Simulation summary

zircon-type HfSiO4, Rh_Hf, site fraction 1/8
functional: DD-r2SCANH
remark: doubtful
theoretical widest gap near the Fermi level: 3.153 eV
experiment: undoped HfSiO4 (amorphous): band gap 6.0 eV

Y4Rh (I-42d, no. 122), Co_Rh, site fraction 1/6
functional: GGA-PBEsol
substitution energy: 1.2 eV

MoPd4 (I4/m, no. 87), neutral H_i, supercell of 30 atoms, under palladium-rich conditions
functional: PET-OMAD-S (machine-learned potential)
formation energy: 0.0 eV

YPdBC, slab model of the (100) surface, thickness ≈ 9 Å, indices referred to the ordered cell, Pt substituted for the outermost Pd
functional: HSE
density of states within about 0.2 eV of the Fermi level: 0.193 states/eV per atom

PtCu5Zn6 (Immm, no. 71), (001) slab, d_slab = 17.2 Å
functional: HSE
theoretical band gap: 0.0 eV

CaHf3N4 (P6_3/mmc, no. 194), neutral Hf_i, 48-atom supercell
functional: MS-B86bl
density of states within about 0.4 eV of the Fermi level: 0.243 states/eV per atom

Sc2Ru3In (Cmmm, no. 65), (100) slab, d_slab = 8.8 Å
functional: r2SCAN+D3(BJ)-ATM
density of states within about 0.2 eV of the Fermi level: 0.967 states/eV per atom

Zn15In (P-6m2, no. 187), Sn_Zn (site 3 of 5), site fraction 1/45
functional: r2SCAN+SOC
remark: doubtful: it includes the strain energy of another functional's geometry
substitution energy: 1.1 eV

NbV3O10 (Pm, no. 6)
functional: PET-OMAD-S+D3(BJ) (machine-learned potential)
volume: 12 Å³ per atom

Mg2Cd3S3Te2 (R3m), (11-20) surface, 4.3 Å film
functional: r2SCAN+D3(BJ)
theoretical band gap: 2.8 eV

Sc6NiGa5 (Cmmm), (010) surface, 6.9 Å film
functional: BEEF-vdW
remark: doubtful: it includes the strain energy of another functional's geometry
surface energy: 1.2 J/m²

Ti6O (Cmmm, no. 65), (010) slab, d_slab = 4.1 Å
functional: PBEsol+DMFT
theoretical band gap: 0.0 eV

ZrSnSe4 (Imm2, no. 44), atomically thin sheet, 1 layer thick
functional: HSE
theoretical band gap: 1.5 eV

Sr3In4Al2 (C2/m), (010) surface, 4.9 Å film
functional: HSE
theoretical band gap: 0.0 eV

La5Ni5Cu2 (C2/m, no. 12), Sr_La (11-fold site), site fraction 1/15
functional: GGA-PBEsol
density of states within about 0.4 eV of the Fermi level: 0.680 states/eV per atom

Cu2HgGeSe2Te2 (Fmm2, no. 42), (110) slab, d_slab = 11.9 Å
functional: HSE
theoretical band gap: 0.3 eV

Mg2YPd5 (I4/mmm), In substituting for Mg, 1 in 8
functional: GGA-PBEsol
substitution energy: 0.1 eV

BaIn2S2Se2 (Cccm, no. 66), As_S, site fraction 1/8
functional: r2SCAN+D3(BJ)-ATM
remark: doubtful
theoretical widest gap near the Fermi level: 1.404 eV

NiTa2O6 (P4_2/mnm, no. 136)
functional: EV93
largest spin moment on one atom: 1.606 μB
experiment: ordered moment 1.93 μB (tri-rutile, for Ni, 2 K, neutron powder diffraction)

Sr3SiO5 (I4/mcm, no. 140)
functional: r²SCAN
lattice constant a: 6.867 Å
lattice constant c: 10.81 Å

zircon-type EuCrO4, (110) slab, d_slab = 7.7 Å
functional: r²SCAN
largest spin moment on one atom: 6.481 μB

Ga5NP3As (R3m), (11-20) surface, 7.5 Å film
functional: HSE
theoretical smallest direct gap: 1.937 eV

Nb6WIr (Amm2, no. 38)
functional: r2SCAN+SOC
formation energy: -0.2 eV per atom

AgFeRh4Ga2 (P4/mmm)
functional: HSE
theoretical band gap: 0.0 eV

ordered Sn0.4Si0.1Ge0.5 (Cm, no. 8), neutral Si_Sn (site 2 of 4), 30-atom supercell
functional: HSE
density of states within about 0.4 eV of the Fermi level: 0.033 states/eV per atom

Ag2CuSnSe4 (I-42m, no. 121), neutral Ag_Sn, 32-atom supercell
functional: GGA-PBEsol
density of states within about 0.4 eV of the Fermi level: 0.535 states/eV per atom

Al2BiSbO8 (Cmmm, no. 65)
functional: HSE
theoretical smallest direct gap: 2.104 eV

ScPt2Zn (P6_3/mmc, no. 194)
functional: GGA-PBEsol
lowest optical phonon at the zone centre (negative if imaginary): 54.32 cm⁻¹

Fe2Si (P-62m, no. 189), (10-10) slab, d_slab = 16.7 Å
functional: r²SCAN
net magnetic moment: 1.5 μB per atom

La4Cu2O (I4/mmm, no. 139), (100) slab, d_slab = 4.9 Å
functional: HSE
theoretical band gap: 0.0 eV

Ba3La2Y2O9 (R3)
functional: SevenNet-l3i5 (machine-learned potential)
elastic constant C44: 30.88 GPa
highest zone-centre vibration of the computed cell: 605.0 cm⁻¹
energy of mixing from Ba3Y4O9 and Ba3La4O9 in the R3 structure: -4.253 meV/atom
Poisson's ratio (Hill average): 0.308
longitudinal speed of sound in a polycrystal: 5.097 km/s
transverse speed of sound in a polycrystal: 2.686 km/s

HfAuAg (P4/nmm)
functional: MN12-L
density of states within about 0.4 eV of the Fermi level: 0.381 states/eV per atom